First-principles data

MgZn2S3, (010)-oriented slab, ~12 Å slab cut parallel to {110} of the cubic parent structure, with Se occupying the outermost S sites | PBE+D3(BJ) | calculated energy gap 2.31 eV
InGaZnO4 (space group No. 160), (11-20) slab, slab thickness = 6.6 Å | AM05 | calculated energy gap 1.72 eV; vs experimental value: bulk InGaZnO4 (R-3m): band gap = 3.5 eV (single crystal)
CdMgGa4O8 (space group No. 216) | r²SCAN+D3(BJ) | calculated energy gap 2.92 eV
TaNbPN (space group No. 1) | DFT-PBE (remark: doubtful: the gap is so narrow that the bands may be crossed or inverted) | calculated energy gap 0.10 eV
Li2ZrSiO5 (space group P4/nmm) | hybrid DFT (HSE06) | calculated energy gap 6.58 eV
WTeS (space group No. 12), ultrathin sheet, 1 ML | HSE06@PBE | calculated energy gap 1.80 eV
GeMg2Se3 (space group No. 164), (11-20) slab, slab thickness = 7.9 Å | rev-vdW-DF2 | calculated energy gap 1.21 eV
PtSnS (space group P213) | DFT-PBEsol | calculated energy gap 0.66 eV
NbWSe4 (space group C2/m), sheet, 1 layer | PBE+D3(BJ) | calculated energy gap 0.00 eV
LiNbO3, (10-11)-oriented slab, ~9 Å thick, outermost O replaced by Se | HSE06@PBE | calculated energy gap 3.40 eV
antifluorite Mg2Ge (space group No. 225) | DFT (r2SCAN) | calculated energy gap 0.44 eV; vs experimental value: band gap = 0.57 eV
BiSbTe3 (space group No. 10), ultrathin sheet, 2L | r²SCAN+D4 | calculated energy gap 0.62 eV
HfZrO4 (space group No. 4), (001) slab, slab thickness = 5.2 Å | PBE0@PBE | calculated energy gap 5.12 eV
RuCuAl2 (space group No. 123), (110) slab, slab thickness = 6.4 Å | DFT (LDA) | calculated energy gap 0.00 eV
zinc-blende GaN (space group F-43m) | DFT-PBE | calculated energy gap 1.85 eV; vs experimental value: band gap = 3.3 eV (cubic)
Ge2BiSbTe5 (space group No. 8), (010) slab, slab thickness = 9.2 Å | DFT-PBE | calculated energy gap 0.00 eV
Zn, (10-10)-oriented slab, ~11 Å thick, outermost Zn replaced by In | DFT-PBEsol | calculated energy gap 0.00 eV
η-TiNi3 (space group P63/mmc), (0001) surface, 18.7 Å film | DFT-PBEsol | calculated energy gap 0.00 eV
trigonal Te (space group No. 152) | PBE+D3(BJ) | calculated energy gap 0.16 eV; vs experimental value: band gap = 0.33 eV (0 K)
NbP (space group No. 109), (110) slab, slab thickness = 12.9 Å | DFT (r2SCAN) (remark: doubtful: so small a gap may close between the k-points) | calculated energy gap 0.02 eV; vs experimental value: bulk NbP (non-centrosymmetric tetragonal, I41md): band gap = 0 eV (metallic, no gap)
PbSnSSe (space group R3m), (11-20) surface, 6.4 Å film | DFT (LDA) | calculated energy gap 0.45 eV
SiO2, (100)-oriented slab, roughly 13 angstroms thick | HSE06@PBE | calculated energy gap 6.53 eV
Ba2ZrHfO6 (space group No. 225) | DFT-PBEsol | calculated energy gap 3.34 eV
HfSnS4 (space group No. 4) | DFT (r2SCAN) | calculated energy gap 1.05 eV